DFT results

Within PBE, TiTaRuCu [F-43m] is found to have a volume of 15.2 Å³/atom.

Within PBE+D3(BJ), WMoS2Se2 [P3m1] (-0.5% biaxial strain in the (0001) plane) is found to have a volume of 18.3 Å³/atom.

As measured, CdTe (F-43m) at ambient pressure has a volume of 34.01 Å³/atom (diffraction). Within SevenNet-l3i5 (machine-learned potential), zinc-blende CdTe [F-43m] (at 1 GPa) is found to have a volume of 35.4 Å³/atom.

ZrSnGe2O8 [P2/m, monoclinic] was studied in PBEsol, where its volume equals 11.0 Å³/atom.

Ca2Ni3O5 [Immm] was studied in CHGNet 0.3.0 (machine-learned potential), where its volume equals 11.7 Å³/atom.

In the lab, La (Fm-3m) at ambient pressure shows a volume of 37.13 Å³/atom (diffraction). Within PBE, body-centered cubic lanthanum metal (P = 4 GPa) is found to have a volume of 34.6 Å³/atom.

In experiments on HgIn2S4 (Fd-3m) at ambient pressure, the volume is 22.57 Å³/atom (diffraction). Within PBE, HgIn2S4 [I-4] (at 2 GPa) is found to have a volume of 25.4 Å³/atom.

Within PBE, Bi2InN3 [I4/mmm] is found to have a volume of 16.3 Å³/atom.

Within PBEsol, YAl3N4 [C2/m, monoclinic] is found to have a volume of 11.8 Å³/atom.

Within rev-vdW-DF2, Tl2SbBi [P-4m2, tetragonal] is found to have a volume of 41.2 Å³/atom.

K2TaNbO6 [R3m, rhombohedral] was studied in SevenNet-l3i5 (machine-learned potential), where its volume equals 13.4 Å³/atom.

As measured, SiO2 (P3121) at ambient pressure has a volume of 12.58 Å³/atom (diffraction). Within PBEsol, SiO2 [I4/mmm] (at 9 GPa) is found to have a volume of 16.6 Å³/atom.

Within PBEsol, TiSi2O6 [C222, orthorhombic] is found to have a volume of 15.7 Å³/atom.

Ga2PAs [P3m1] was studied in r2SCAN, where its volume equals 21.5 Å³/atom.

Within LDA, cristobalite-like germanium(IV) selenide [I-42d, tetragonal] is found to have a volume of 25.0 Å³/atom.

Pb2NbTiO6 [P4/mmm, tetragonal] ((110)-plane biaxial strain: +2.4%) was studied in PBEsol, where its volume equals 13.0 Å³/atom.

Within MACE-MPA-0 (machine-learned potential), BaZrS3 [P3m1] is found to have a volume of 25.8 Å³/atom.

Measurements on HfSiO4 (I41/amd) at ambient pressure find a volume of 10.73 Å³/atom (diffraction). hafnium(IV) silicate (HfSiO4) [I41md, tetragonal] (P = 15 GPa) was studied in MACE-MPA-0 (machine-learned potential), where its volume equals 9.7 Å³/atom.

Within SevenNet-l3i5 (machine-learned potential), Sc2GaAlO6 [P-6m2, hexagonal] is found to have a volume of 11.0 Å³/atom.

Within MACE-MPA-0 (machine-learned potential), Cu2Mn2AsSb [P4mm] (-2.4% uniaxial strain along [001]) (remark: not the ground state) is found to have a volume of 16.0 Å³/atom.

Within SevenNet-0 (machine-learned potential), LuTaSe4 [P-4m2] is found to have a volume of 23.3 Å³/atom.

GeSi2N4 [R3m, rhombohedral] (P = 8 GPa) was studied in MACE-MPA-0 (machine-learned potential), where its volume equals 8.7 Å³/atom.

Within MACE-MPA-0+D3(BJ) (machine-learned potential), YLuAl2O6 [P-3m1, trigonal] (P = 5 GPa) is found to have a volume of 11.2 Å³/atom.

TiTaSi4 [F222, orthorhombic] was studied in r2SCAN, where its volume equals 14.2 Å³/atom.